Calculated properties

triclinic CsTl7Te4O12 (P1)
functional: r2SCAN+rVV10
calculated band gap: 2.8 eV

hexagonal Cu3KS2 (P-6m2)
functional: HSE06
calculated band gap: 1.3 eV
experimental value: Cu3KS2 (C2/m): band gap = 1.46 eV (powder, UV-vis absorption)

orthorhombic WTiLi2O6 (Pnn2)
functional: HSE06
calculated band gap: 3.7 eV

triclinic BiSb3O6 (P1)
functional: DD-RSH-CAM with spin-orbit coupling
calculated band gap: 3.9 eV

monoclinic RhGaO3 (C2/m)
functional: DD-r2SCANH with spin-orbit coupling
calculated band gap: 3.3 eV

Cu2ZnI2Cl4 (P2)
functional: HSE06
calculated band gap: 0.6 eV

triclinic Ta2H7SiAs3O18 (P1)
functional: GW (G₀W₀@r2SCAN)
calculated band gap: 6.8 eV

trigonal Pb2K2Ge2O7 (P-3)
functional: r2SCAN
calculated band gap: 3.5 eV

trigonal SnMg3I6Cl2 (P-3m1)
functional: DD-r2SCANH with spin-orbit coupling
calculated band gap: 3.8 eV

beta-SbO2
functional: HSE06+D3
calculated band gap: 3.7 eV
experimental value: SbO2 (Pna21): band gap = 3.26 eV (powder, UV-vis absorption at room temperature)

tetragonal TiCaN2 (I-42d)
functional: HSE06
calculated band gap: 3.8 eV

tetragonal Ti2BiNaO6 (I4mm)
functional: r2SCAN
calculated band gap: 2.9 eV
experimental value: Ti2BiNaO6 (alloy, R3c): band gap = 3.26 eV (diffuse reflectance)

tetragonal Al2RuTc (P4/mmm)
functional: PBEsol
calculated band gap: 0.0 eV

rhombohedral VNaN2 (R-3m)
functional: r2SCAN+rVV10
calculated band gap: 0.0 eV

orthorhombic BaNaBN2 (Aem2)
functional: r2SCAN
calculated band gap: 2.9 eV

PbCdF4 (R-3m)
functional: HSE06
calculated band gap: 4.8 eV

monoclinic CuTc7Si13 (Cc)
functional: HSE06
calculated band gap: 0.9 eV

monoclinic Sn2GaRbO6 (C2/m)
functional: DD-r2SCANH with spin-orbit coupling
calculated band gap: 5.7 eV

rhombohedral WMgCa2O6 (R3)
functional: PBEsol
calculated band gap: 3.5 eV

beta-In2Se3 (R-3m)
functional: HSE06
calculated band gap: 0.3 eV
experimental value: band gap = 1.31 eV (β)

Cs4SnSiP4 (C2)
functional: r2SCAN+rVV10
calculated band gap: 1.3 eV

tetragonal SnF3 (I4/mmm)
functional: HSE06
calculated band gap: 2.0 eV

trigonal Ra2IF3 (P-3m1)
functional: r2SCAN
calculated band gap: 5.2 eV

tetragonal AlGaZnSe4 (I-4)
functional: DD-r2SCANH with spin-orbit coupling
calculated band gap: 3.4 eV